## hexagonal K3Sb
PET-OMAD-S (machine-learned potential) results
remark: without LO-TO splitting
highest optical phonon frequency at Γ: 130 1/cm

## ordered Mg0.5Cd0.25Zn0.25S (Cm, No. 8)
BLYP+D3 results
average volume per atom: 23 Å3/atom

## RbHgInBr6 (P312, No. 149)
PBEsol+D3(BJ) results
electron effective mass: 0.48 m0

## ScZr4In (Cmmm)
DFT-PBEsol results
formation enthalpy: -0.2 eV per atom

## MnCo2Sn (Fm-3m, No. 225), uniaxial ε_[110] = +3%, ε_⊥ = 0
r²SCAN+rVV10 results
net magnetic moment μ: 1.3 μ_B/atom
experimental value: MnCo2Sn (Fm-3m): net moment = 1.26 μB/atom (at 5 K, by SQUID magnetometry, on a polycrystal)

## Ca4BiTe2Br (I4/mmm), at 0.5 GPa
r²SCAN+D3(BJ)-ATM+SOC results
calculated bandgap: 1.0 eV

## AgCuGa2Se2Te2 (C2, No. 5)
DFT (LDA) results
average volume per atom: 25 Å3/atom

## Li2TeBr6 (R-3, No. 148)
r²SCAN+D3(BJ) results
harmonic mean of the directional hole effective masses: 2.042 m0
maximum zone-centre phonon frequency ω_max of the modelled cell: 271.9 1/cm